r2SCAN run on Ba4Fe4O9 (space group Fmmm) finished: density = 5.85 g/cm³, cohesive energy = 5.34 eV/atom
HSE06 run on NbBa2TlO6 (space group C2/m, #12) finished: calculated band gap = 3.5 eV
r2SCAN run on C15 Ni2Sc finished: shear modulus = 67.3 GPa, Young's modulus = 177 GPa
PBE run on CuCaSb (space group P63/mmc, #194) finished: calculated band gap = 0.0 eV
HSE06 run on LuCuOSe (space group P4/nmm) finished: formation energy = -2.1 eV/atom
r²SCAN+U run on BaSrMnWO6 (space group F-43m) finished: largest atomic moment = 4.20 μB, magnetisation = 0.00 T, lead of parallel spins over the best other order = -11 meV per magnetic atom
HSE06+D3 run on LiAuS2 (space group C2/m) finished: formation energy = -0.5 eV/atom
HSE06 run on WOCl4 (space group I4) finished: calculated band gap = 2.9 eV
r²SCAN+rVV10 run on AlAuO2 (space group I41/a, #88), temperature: 300 finished: lattice thermal conductivity in its best direction at 300 K by the Boltzmann equation in r2SCAN = 7.13 W/(m K), mean lattice thermal conductivity with one isotope of each element at 300 K by the Boltzmann equation in r2SCAN = 4.98 W/(m K), mean width of the phonons, as a share of their frequency, at 300 K by the Boltzmann equation in r2SCAN = 4.4 %, share of the lattice thermal conductivity that is tunnelling between modes at 300 K by the Boltzmann equation in r2SCAN = 11 %, share of the heat-carrying phonons' scattering that is by four-phonon collisions at 300 K by the Boltzmann equation in r2SCAN = 14 %, free path beyond which half of the heat is carried at 300 K by the Boltzmann equation in r2SCAN = 8.3 nm
r²SCAN+rVV10 run on minrecordite CaZnC2O6 finished: formation energy = -2.0 eV/atom
HSE06 run on KScS2 (space group R-3m) finished: calculated band gap = 2.8 eV
DD-r²SCANH run on tetragonal MgH2 finished: excess of the least direct gap over the band gap by DD-r2SCANH = 0.98 eV
r2SCAN run on OsTiP (space group P-62m, #189) finished: net magnetic moment = 0.0 μB/atom
PBE run on IrSn2CsS6 (space group C2/m, #12) finished: net magnetic moment = 0.0 μB/atom
r²SCAN+rVV10 run on zincblende MgS finished: density = 2.08 g/cm³, energy above competing phases = 58 meV/atom, cohesive energy = 4.09 eV/atom; vs observed: MgS (Fm-3m): cohesive energy 4.04 eV per atom (with the zero-point energy taken out); MgS (NaCl type, Fm-3m): density 2.66 g/cm³
r2SCAN run on SnIr2BaGe (space group P4/nmm, #129) finished: formation energy = -0.6 eV/atom
PBE run on PbF2 (space group C2/m, #12) finished: volume = 17 Å³/atom; vs observed: PbF2 (Fm-3m): volume 17.38 Å³/atom (diffraction)
r²SCAN+rVV10 run on NbNS (space group P3m1) finished: formation energy = -1.0 eV/atom
r²SCAN+U run on NaHf2VF11 (space group C2/m) finished: spin polarisation of a current along its best direction = 0.0 %, largest altermagnetic splitting = 0.00 eV, mean altermagnetic splitting = 0.000 eV
PBE run on AuCu3-type Pd3Np finished: density = 12.91 g/cm³, energy above competing phases = -166 meV/atom, cohesive energy = 4.55 eV/atom, states at Fermi level = 1.12 per eV per atom
r²SCAN+rVV10 run on ClOF (space group Cc, #9) finished: formation energy = -0.4 eV/atom
r2SCAN run on Al6Mg2Ce2C7 (space group R-3m, #166) finished: net magnetic moment = 0.1 μB/atom
r2SCAN run on SnRe2O6 (space group C2/m) finished: largest atomic moment = 0.50 μB, magnetisation = 0.00 T, lead of parallel spins over the best other order = -71 meV per magnetic atom
PBE run on β-Er2Si2O7 finished: volume = 13 Å³/atom; vs observed: Er2Si2O7 (P21/c): volume 12.69 Å³/atom (diffraction)